Compound & Symmetry & Case & Theory & Calculated energy gap [eV] & expt. \\
\hline
MoBe8Sn4Si3P16 & I-4 & - & HSEsol & 1.4 & - \\
hexagonal cadmium(II) telluride & - & - & HSE06 & 1.6 & CdTe (P63mc): band gap 1.47 eV (film, UV-Vis absorption) \\
ordered GeSe0.5S0.5 & Pmc21 & - & evGW0 & 1.8 & GeSe0.5S0.5 (alloy, Pnma): band gap 1.28 eV (optical absorption) \\
Si63C & P-43m & no spin & HSE06 & 1.1 & - \\
ordered PtSe0.25S0.75 & P-4m2 & - & DD-r²SCANH with spin-orbit coupling & 1.1 & - \\
BiLiSi2O6 & C2/c & - & DD-r²SCANH with spin-orbit coupling & 6.0 & - \\
Al20InGd11O48 & F222 & - & HSE06 & 5.9 & - \\
BeO & P42/mnm & - & HSE06 & 9.1 & BeO (wurtzite, P63mc): band gap 10.6 eV \\
Bi2TeO6 & Cmce & - & HSE06 & 2.8 & - \\
Al2CTe & I-42d & - & HSE06 & 1.4 & - \\
Sr6Cu3N5 & P42mc & - & r²SCAN & 0.7 & - \\
Sr3SbBO3 & P63/mmc & - & HSE06 & 2.9 & - \\